DFT results

hexagonal ordered Mo0.5W0.5S2 in No. 187
functional: LDA
theoretical smallest direct gap: 1.610 eV
experiment: Mo0.5W0.5S2 (alloy, 2H, P63/mmc): smallest direct gap = 1.94 eV (80 K, reflectance spectroscopy)

trigonal Al5As3InP3 in No. 156, 3 GPa
functional: r²SCAN50
theoretical band gap: 3.28 eV

orthorhombic barium lanthanum oxide BaLa2O4 in No. 63
functional: SevenNet-l3i5 (machine-learned potential)
formation energy: -3.16 eV per atom

C10H10Fe in P21/c, at 4 GPa
functional: r²SCAN+D3(BJ)
volume: 7.4 Å³ per atom

triclinic C8H14O6Se2 in No. 2
functional: rVV10
shear modulus (Hill average): 6.96 GPa
Young's modulus (Hill average): 18.49 GPa
Poisson's ratio (Hill average): 0.328

tetragonal barium lead oxide Ba4PbO5 in No. 87
functional: r2SCAN
remark: doubtful
electron effective mass: 0.60 electron masses

triclinic calcium lanthanum platinum silicide CaLa3Pt2Si2 in No. 1
functional: BLYP
density of states within about 0.4 eV of the Fermi level: 0.777 states/eV per atom

hexagonal iron nickel arsenide FeNiAs in No. 189
functional: WC
remark: not the ground state
density of states within about 0.2 eV of the Fermi level: 0.858 states/eV per atom
spin polarisation near the Fermi level: -54.93 %
largest spin moment on one atom: 1.571 μB

orthorhombic ordered AlP0.25As0.75 in No. 38, lattice fixed to that of Ga4PAs3
functional: rev-vdW-DF2
theoretical band gap: 1.28 eV

hexagonal Mn-Al compound Mn2Al in No. 189
functional: r2SCAN
remark: doubtful: it includes the strain energy of another functional's geometry
formation energy: 0.07 eV per atom

rhombohedral Fe-Pd compound Fe3Pd4 in No. 146
functional: PBEsol
volume: 13.5 Å³ per atom

zinc metasilicate ilmenite, under uniaxial strain of +3.6% in the [0001] direction, other dimensions fixed
functional: HSE06
theoretical band gap: 5.38 eV

rhombohedral lanthanum ferrite, ε_[11-20] = -2%, uniaxial
functional: PBEsol
density of states within about 0.2 eV of the Fermi level: 0.531 states/eV per atom
spin polarisation near the Fermi level: -61.07 %
largest spin moment on one atom: 2.389 μB
experiment: unstrained LaFeO3 (Pnma): ordered moment = 4 μB (for Fe, 290 K, neutron powder diffraction)

rhombohedral manganese(II) oxide (MnO) in No. 166, -2.4% (0001) biaxial strain
functional: rigid-ion Morse (force field)
volume: 10.6 Å³ per atom
experiment: unstrained MnO (Fm-3m): volume = 10.96 Å³/atom (diffraction)

rhombohedral ordered GaSe0.5S0.5 in No. 160, R3m ordered phase, 50% dissimilar pairs
functional: r²SCAN+D3(BJ)
formation energy: -0.74 eV per atom

hexagonal zirconium niobium molybdenum sulfide ZrNbMo2S8 in No. 187
functional: r²SCAN+D3(BJ)
volume: 19.3 Å³ per atom

orthorhombic Cr-Au compound CrAu2 in No. 62, 12 GPa
functional: HSE06
density of states within about 0.4 eV of the Fermi level: 0.340 states/eV per atom
largest spin moment on one atom: 3.992 μB

trigonal AsBaBiO6 in No. 149
functional: HSE06
electron effective mass: 0.49 electron masses

monoclinic palladium nickel germanide PdNiGe2 in No. 11, ε_[001] = -3.6%, uniaxial
functional: BLYP
density of states within about 0.2 eV of the Fermi level: 0.317 states/eV per atom

rhombohedral Mg-V-Ir compound Mg3VIr4 in No. 166
functional: r2SCAN
density of states within about 0.2 eV of the Fermi level: 0.404 states/eV per atom

hexagonal BiC2HgZr4 in No. 187
functional: PBEsol
density of states within about 0.2 eV of the Fermi level: 0.529 states/eV per atom

orthorhombic Au-Al compound Au5Al3 in No. 65, lattice fixed to that of Pt5Al3
functional: HSE06
density of states within about 0.2 eV of the Fermi level: 0.203 states/eV per atom

trigonal Mn-Pt-Zn compound Mn2Pt3Zn in No. 164
functional: BEEF-vdW
remark: not the ground state
density of states within about 0.4 eV of the Fermi level: 0.496 states/eV per atom
spin polarisation near the Fermi level: -28.55 %
largest spin moment on one atom: 3.929 μB

orthorhombic AsCa2SbZn in No. 36
functional: PBEsol+D3
electron effective mass: 0.31 electron masses